tetragonal AlNbO<sub>4</sub> (aluminum niobate) (P-4m2), under an applied pressure of 2 GPa; mBJ (remark: doubtful); direction-averaged hole mass m<sub>h</sub> (harmonic mean) 1.212 m_0
orthorhombic Sr<sub>2</sub>TiHfO<sub>6</sub> (Amm2), (001) biaxial strain, ε = -1%; DFT (PBE); lattice constant a 7.921 Å; unit cell dimension b 5.708 Å; unit-cell edge length c 5.864 Å; ρ<sub>calc</sub> 6.234 g/cc; average distance from each atom to its closest neighbor 2.080 Å; distance from strontium to the closest atom in its first coordination shell 2.664 Å
elpasolite Cs2NaBiF6 (Fm-3m); DFT (PBEsol); ρ<sub>calc</sub> 5.313 g/cc; average distance from each atom to its closest neighbor 2.460 Å; lattice constant a 9.145 Å; average distance from the Na site to its 6 nearest neighbors 2.313 Å [measured: a = 9.19 Å (diffraction)]
monoclinic CoAuAs<sub>2</sub>S<sub>2</sub> (P2<sub>1</sub>), (010) biaxial strain, ε = -3%; PET-OMat-S (machine-learned potential); cell volume per atom 17 Å3/atom